| crystal | symmetry | system | theory | remark | volume [Å³/atom] | experiment |
|---|---|---|---|---|---|---|
| tetragonal Ta5Pd2 | I4/mmm | - | DFT-r2SCAN | - | 17.1 | - |
| Ga2Al3P5 | Cm | - | DFT-PBEsol | - | 20.3 | - |
| chalcopyrite lithium gallium ditelluride | - | - | DFT-PBEsol | - | 29.4 | - |
| NbCu3 | Fm-3m | - | mBEEF | - | 12.9 | - |
| hcp Ar | P63/mmc | - | rVV10 | - | 34.1 | - |
| tetragonal BaTa7O9 | P4/mmm | - | DFT-r2SCAN | - | 12.8 | - |
| rhombohedral lanthanum orthochromite | - | biaxially strained by -1.5% in the (10-10) plane | DFT-PBEsol | - | 11.2 | unstrained LaCrO3 (R-3c): volume 11.79 Å³/atom (diffraction) |
| hexagonal palladium monosulfide | P63/mmc | biaxially strained by +1% in the (0001) plane | DFT (LDA) | - | 15.6 | unstrained PdS (P42/m): volume 17.08 Å³/atom (diffraction) |
| rhombohedral diantimony tritelluride | - | - | rev-vdW-DF2 | - | 32.7 | volume 31.97 Å³/atom (302 K, diffraction) |
| trigonal CaYAu2Sn2 | P-3m1 | - | DFT-PBEsol | - | 23.3 | - |
| TiMoCo6 | I4/mmm | - | SevenNet-0 (machine-learned potential) | - | 11.7 | - |
| alpha-carbon monoxide | P213 | - | PET-MAD-S 1.6+D3(BJ) (machine-learned potential) | - | 20.5 | - |
| rhombohedral Au2CuSn4 | R-3m | - | PET-OMAD-S (machine-learned potential) | - | 22.2 | - |
| monoclinic Ca2HgC3N6 | C2/m | - | DFT-HSE06 | - | 14.5 | - |
| InMoIr2 | P4/mmm | - | PET-MAD-S 1.6 (machine-learned potential) | - | 15.9 | - |
| tetragonal NaAgCrO4 | I-4 | - | DFT-r2SCAN | - | 17.2 | - |
| Lu2Ni2O7 | Fd-3m | - | BEEF-vdW | - | 10.9 | - |
| orthorhombic Ag2GeS2Te | Imm2 | - | PET-MAD-S 1.6 (machine-learned potential) | - | 25.3 | - |
| orthorhombic Rh3AgCu2Al2 | Pmmm | - | DFT (LDA) | - | 12.9 | - |
| cubic lanthanum zirconium oxide | Fd-3m | at 6 GPa | DFT-r2SCAN | - | 13.9 | La2Zr2O7 (Fd-3m) at ambient pressure: volume 14.35 Å³/atom (diffraction) |
| Y3ScO6 | R-3 | at 4 GPa | DFT-r2SCAN | - | 13.8 | - |
| trigonal Ir2Ni | P-3m1 | biaxially strained by -1.5% in the (11-20) plane | r2SCAN+rVV10 | - | 12.8 | - |
| orthorhombic ordered Ge0.75Si0.25 | Pmma | - | DFT-r2SCAN | - | 22.1 | - |
| HgGaSbSe | R3m | - | SG4 | - | 28.6 | - |
| AgLiIn2Te4 | P1 | - | PET-OMat-S+D3(BJ) (machine-learned potential) | - | 32.6 | - |
| MnFeGe | Pmmn | at 4 GPa | DFT-HSE06 | doubtful | 14.6 | - |
| Föppl-structure dilithium peroxide | - | uniaxially strained by +1.5% along [1-100] | MACE-MPA-0 (machine-learned potential) | - | 8.8 | unstrained LiO (P63/mmc): volume 8.47 Å³/atom (diffraction) |
| trigonal Cd6SSe4Te | P3m1 | - | Stillinger-Weber (force field) | - | 28.1 | - |
| tetragonal Cu3AgPd5 | I-4m2 | - | PET-OMAD-S (machine-learned potential) | - | 15.8 | - |
| monoclinic Cs2PdIClBr2 | Pm | - | r2SCAN+rVV10 | - | 40.6 | - |
| Li3POSe3 | Cm | - | SevenNet-0 (machine-learned potential) | - | 20.1 | - |
| tetragonal ordered Ga0.2Al0.8N | I-4 | uniaxially strained by +3% along [110] | PET-OMat-S (machine-learned potential) | - | 11.0 | - |